DFT results

Within LDA, Al8Co2MgCa (Cmmm) ((001)-plane biaxial strain: +1%) is found to have an average DOS within approximately ±0.4 eV of the Fermi level of 0.277 states/eV per atom, an elastic strain energy of 1.373 meV atom⁻¹ and an average in-plane stress (tensile positive) of 1.383 GPa. ordered Hf0.5Ti0.5NbO4 (Cmm2) was studied in PW91 (remark: doubtful), where its average DOS within approximately ±0.4 eV of the Fermi level equals 0.490 states/eV per atom and its near-E_F spin polarization equals 33.81 %. As measured, Fe2Ti (P63/mmc) has an ordered moment of 1.4 μB (for Fe, the largest, on the 6h site, at 4 K). Within RPBE, C14 Laves phase Fe2Ti (P6_3/mmc) ((0001)-plane biaxial strain: -2.4%) (remark: doubtful) is found to have an average DOS within approximately ±0.4 eV of the Fermi level of 1.100 states/eV per atom, a near-E_F spin polarization of -8.94 %, a max. atomic spin moment m_s of 1.767 Bohr magnetons, an elastic strain energy of 14.96 meV atom⁻¹ and an average in-plane stress (tensile positive) of -7.357 GPa. Within r²SCAN+D3(BJ), ReNb2TaS8 (P2/m) is found to have an average DOS within approximately ±0.4 eV of the Fermi level of 0.464 states/eV per atom.